stannite Cu₂CdSnS₄ / r2SCAN+D3(BJ) / cell volume per atom 20.8 Å³ per atom
CoGe₂ in Cmce / CHGNet 0.3.0 (machine-learned potential) / cell volume per atom 14.7 Å³ per atom
EuGe2-type BaSi₂ / r2SCAN+SOC / cell volume per atom 25.6 Å³ per atom [measured: volume 25.20 Å³/atom (diffraction)]
ordered In₀.₅Al₀.₅Se in I4/mcm / PET-OMAD-S (machine-learned potential) / cell volume per atom 24.7 Å³ per atom
Nb₂AuC in R-3m, +1% biaxial strain in the (10-10) plane / MACE-MPA-0 (machine-learned potential) / cell volume per atom 15.3 Å³ per atom
Sn₂PtSe₆ in P-31m / rev-vdW-DF2 / cell volume per atom 25.5 Å³ per atom
NbNi2 in I4/mmm / MACE-MPA-0 (machine-learned potential) / cell volume per atom 13.4 Å³ per atom
InGa₆As₅Sb₂ in Imm2, at 4.5 GPa / r²SCAN / cell volume per atom 23.7 Å³ per atom